Crystal	Symmetry	measured	Functional	Remark	Volume [Å³ per atom]
rutile NiF2	#136	volume 11.11 Å³/atom (diffraction)	DFT (r2SCAN)	-	11.1
Cu2MgSiS4	#31	volume 18.83 Å³/atom (293 K, diffraction)	rVV10	-	19.2
indium iodide (InI)	#63	volume 37.35 Å³/atom (diffraction)	optB88-vdW	-	38.0
AsI3	#148	volume 40.19 Å³/atom (diffraction)	DFT (LDA)	it relaxed far from the starting structure	34.1